Simulation summary

[HSE06 hybrid DFT] NbIr3 [#221]: volume = 14.6 Å^3/atom [experiment: volume 14.75 Å³/atom (diffraction)]
[r2SCAN meta-GGA] MoFeNi14 [#123], neutral nickel vacancy (V_Ni) (site 1 of 5), 32-atom cell, chemical potentials of the pure elements: ΔEf = 1.22 eV
[SCAN] W4MoSi10 [#71], neutral molybdenum-on-tungsten antisite defect (Mo_W) (site 1 of 2), 30-atom cell, chemical potentials of the pure elements (remark: doubtful: it includes the strain energy of another functional's geometry): ΔEf = -0.54 eV
[DFT (PBEsol)] Ca4Ga2N [#141]: formation energy per atom = -0.64 eV/atom
[r2SCAN meta-GGA] Fe3Pt2Ni2 [#2]: volume = 12.7 Å^3/atom
[r2SCAN+D3(BJ)] ScInS3 [Cmc21], sheet, 2 layers: ionization potential (IP) = 6.72 eV
[DFT (PBEsol)] Ca5S4Se [#12], (010)-oriented surface, 4.0-Å-thick slab: ionization potential (IP) = 4.92 eV
[MACE-MPA-0+D3(BJ) (machine-learned potential)] Ga5P3As2 [Imm2]: volume = 21.2 Å^3/atom
[HSE06 hybrid DFT] Ba3Nb4O12 [#229], calcium-for-barium substitution (Ca_Ba), site fraction 1/6 (remark: doubtful): electronic DOS in a window of about ±0.4 eV centered on the Fermi energy = 0.149 states/eV per atom
[rMS-RPBEl] Sc3PdNi2 [P4/mmm], (101) surface, 12.0 Å film: calculated E_gap = 0.00 eV
[DFT (PBEsol)] SnO2 [#194]: volume = 28.8 Å^3/atom [experiment: SnO2 (P42/mnm): volume 11.92 Å³/atom (diffraction)]
[DD-PBE0] RbNiC2N2Cl [#139], neutral chlorine-on-nitrogen antisite defect (Cl_N), 28 atoms/cell: cell spin magnetic moment = 4 μB, maximum local spin moment = 1.666 μB
[r2SCAN+D3(BJ)-ATM] Ti3InS6 [#148], (11-20)-oriented surface, 8.7-Å-thick slab (remark: doubtful): electronic DOS in a window of about ±0.2 eV centered on the Fermi energy = 0.440 states/eV per atom
[rev-vdW-DF2] rocksalt SrPo: polycrystalline longitudinal elastic wave velocity vl = 3.081 km s⁻¹, polycrystalline transverse sound velocity = 1.819 km s⁻¹, Debye temperature from elastic constants = 175.2 K
[r2SCAN+D3(BJ)-ATM] CuBC4N4 [P-43m], Ga substituting for N, 1 in 16: cell spin magnetic moment = 2 μB, maximum local spin moment = 0.799 μB
[HSE03] W3Mo3Ni2 [#99], neutral nickel-on-molybdenum antisite defect (Ni_Mo) (next to 6 Mo, 4 Ni and 2 W), 32 atoms/cell: electronic DOS in a window of about ±0.4 eV centered on the Fermi energy = 0.690 states/eV per atom
[r2SCAN meta-GGA] TiVCrMn [#216], (110)-oriented surface, 6.2-Å-thick slab (remark: doubtful): workfunction = 4.50 eV
[r2SCAN meta-GGA] PdAl2 [Fm-3m], In substituting for Al, 1 in 32: substitution energy E_sub = 0.52 eV
[DFT-LDA] In3P2Sb [#8], lead-for-indium substitution (Pb_In) (site 6 of 6), site fraction 1/18 (remark: doubtful: it includes the strain energy of another functional's geometry): substitution energy E_sub = 0.94 eV
[HSE06 hybrid DFT] U2Ni2In [P4/mbm]: electronic DOS in a window of about ±0.4 eV centered on the Fermi energy = 0.528 states/eV per atom, maximum local spin moment = 1.914 μB
[DFT-LDA] AlB2As3 [I-4m2] (remark: doubtful: it includes the strain energy of another functional's geometry): formation energy per atom = 0.01 eV/atom
[HSE06 hybrid DFT] Al4PAsSb2 [#82], neutral antimony vacancy (V_Sb) (site 2 of 2), 40 atoms/cell: calculated largest gap near EF = 1.071 eV, calculated occupied-unoccupied gap = 0.000 eV, cell spin magnetic moment = 1 μB, maximum local spin moment = 0.061 μB
[r2SCAN meta-GGA] Bi2Ti4O11 [#2], selenium-for-oxygen substitution (Se_O) (site 5 of 6), site fraction 1/22: substitution energy E_sub = 5.13 eV
[DFT (PBEsol)] CuGeNO [#26], (010)-oriented surface, 13.5-Å-thick slab: conduction band minimum below the vacuum level = 5.11 eV
[r2SCAN meta-GGA] Sc2IrInO8 [#65], neutral oxygen vacancy (V_O) (next to 1 Ir), 24 atoms/cell: displacement d_max of the most displaced host atom = 0.316 Å
[DD-RSH-CAM] tetragonal AgInS2: calculated largest gap near EF = 1.860 eV, calculated occupied-unoccupied gap = 1.860 eV [experiment: band gap 1.87 eV (tetragonal chalcopyrite)]
[HISS] In2PAs [Pmn21], (100) surface, 10.6 Å film: ionization potential (IP) = 5.67 eV
[HSE06 hybrid DFT] PtAuAg2 [#25], (110)-oriented surface, 9.2-Å-thick slab (remark: doubtful: it includes the strain energy of another functional's geometry): surface energy = 0.94 J m⁻²
[HISS] CmPd3, (111) film, about 7 Å thick, with Pb for the outermost Cm: spin polarisation of the electronic states near the Fermi level = 6.55 %, maximum local spin moment = 6.786 μB
[MS0] L12 MnNi3 [#221], lutetium-for-manganese substitution (Lu_Mn), site fraction 1/8: electronic DOS in a window of about ±0.4 eV centered on the Fermi energy = 0.519 states/eV per atom, spin polarisation of the electronic states near the Fermi level = -11.35 %, cell spin magnetic moment = 39.97 μB, maximum local spin moment = 3.624 μB
[TASK] MgLaAu2Zn2 [#164]: electronic DOS in a window of about ±0.2 eV centered on the Fermi energy = 0.515 states/eV per atom
[PBEsol+SOC] DyCuAs2 [#129]: maximum local spin moment = 4.605 μB, maximum absolute site-resolved orbital moment m_orb = 2.981 μB [experiment: ordered moment 10 μB (for Dy, give or take 1, at 2.5 K, by neutron diffraction, on a polycrystal)]